DFT results

RbAg2AuSe2 (C2/m) by r2SCAN => atomic volume 30.7 Å^3/atom
RbSO4F (P-1) by PBEsol (remark: doubtful) => hole effective mass (harmonic mean over directions) 6.909 m0
InYb (Pm-3m) by MS0 => mean magnitude of the group velocity on the Fermi surface 9.364 10⁵ m/s
UPtSb (P63/mmc) by HSE06 (remark: doubtful: it includes the strain energy of another functional's geometry) => ΔHf -0.82 eV/atom
Al4Ga2N3P3 (Cm), +1% biaxial strain in the (100) plane by HSE06 => calculated Eg^dir 1.277 eV, ΔE vs. the undeformed cell 2.471 meV/atom, average in-plane stress (σxx + σyy)/2 (tensile > 0) 2.577 GPa
Ni3Pd3Pt2 (Pmmm) by SevenNet-l3i5 (machine-learned potential) => lowest Γ-point phonon frequency excluding acoustic modes (imaginary reported as negative) 90.77 1/cm
Pd4Si5V (P3m1) by HSE06 => ΔHf -0.27 eV/atom
Co2Ga2Y (I4/mmm) by MS2 => average DOS within approximately ±0.2 eV of the Fermi level 0.513 states/eV per atom
RbSc5Te8 (C2/m), +2% uniaxial strain along [100] by SOGGA11 => calculated band-gap energy 0.46 eV
NiCuF6 (R-3) by RPA@r²SCAN => ΔHf -1.50 eV/atom
GaSi3Sr4 (Pmm2), +1% uniaxial strain along [001] by WC => average DOS within approximately ±0.2 eV of the Fermi level 0.360 states/eV per atom
Ag4Pb (C2/m) by r2SCAN (remark: doubtful: the cells may differ in a second way, such as a distortion that only some of them made, so their differences needn't come from the stated change) => bulk modulus B 78 GPa
Ba3As2S8 (P-3m1) by mBJ => hole effective mass (harmonic mean over directions) 0.946 m0, median energy of optical excitations 6.923 eV
monoclinic benzene (C6H6), at 0.5 GPa by mBEEF (remark: doubtful) => hole effective mass (harmonic mean over directions) 2.710 m0
AlB2-type B2Cr by PBEsol => atomic volume 7.4 Å^3/atom [experiment: volume 7.82 Å³/atom (diffraction)]
L21 Au2CeIn by PBEsol => cell length a 7.002 Å, mass density 12.56 g/cm³, average nearest-neighbor distance 3.032 Å [experiment: a = 7.09 Å (diffraction)]
YTaN2O (Pmc21) by HSE06 => cell length a 3.654 Å, cell parameter along the b axis 6.139 Å, c-axis lattice parameter 5.774 Å, mass density 8.048 g/cm³, average nearest-neighbor distance 2.023 Å, d_min(N–first shell) 1.898 Å
Fr2H4Ni (I4/mmm), at 4.5 GPa by PET-MAD-S 1.6 (machine-learned potential) => atomic volume 20.4 Å^3/atom
Ag2Al7Y3 (R-3m) by r2SCAN => cell length a 5.533 Å, c-axis lattice parameter 26.23 Å, mass density 4.810 g/cm³, average nearest-neighbor distance 2.808 Å [experiment: a = 5.543, c = 26.256 Å (polycrystal, powder XRD)]
N3Y2 (P-3m1) by PET-OMat-S (machine-learned potential) (remark: doubtful: it relaxed to a cell whose proportions differ from the given one's by over 8%) => atomic volume 14.4 Å^3/atom
HfTiS2Se2 (Cm) by r²SCAN+rVV10 => ΔHf -1.57 eV/atom
AlGaNi3Ta (Pmma) by PBEsol => average DOS within approximately ±0.4 eV of the Fermi level 0.669 states/eV per atom, total-energy difference E − E(ordered Pmmm) 0.971 meV/atom
CuF6LiNa (P312) by r2SCAN => average DOS within approximately ±0.4 eV of the Fermi level 0.313 states/eV per atom, spin polarization ratio near the Fermi energy 97.81 %, largest local magnetic moment (spin contribution) 0.591 μB
Cs6NbSe8Ta (P-43m), on the lattice of Cs6TaNbPo8 by r2SCAN => strong optical absorption onset E_onset at 10 μm⁻¹ 2.647 eV, reflectance at 589 nm 13.96 %, real refractive index (589 nm) 2.193, extinction coefficient k at 589 nm 0.000, real refractive index (193 nm) 1.638, extinction coefficient k at 193 nm 1.433
Al2SeTe (P-6m2) by HSE06+D3 => calculated band-gap energy 1.72 eV
Pb2SSe, two-dimensional structure, +1.6% biaxial strain in its plane by r2SCAN (remark: doubtful) => CBM depth below vacuum 2.82 eV
Cd2Mg3S3Se2 (Imm2), +1.6% biaxial strain in the (010) plane by RS-DDH => calculated Eg^dir 3.289 eV
B4Mn (Immm), spins parallel by LDA => net spin moment 0.09 μ_B/atom
AgCu2InPd2 (P3m1) by PBEsol => ΔHf -0.17 eV/atom
AsB4GaSb4 (R3m) by HSE06 => calculated band-gap energy 1.07 eV
Zn4SSe2Te (Pmm2) by PBEsol => atomic volume 22.8 Å^3/atom
CaCo2Sn2 (I4/mmm) by PET-OMat-S (machine-learned potential) (remark: without LO-TO splitting) => top zone-centre optical mode 242 1/cm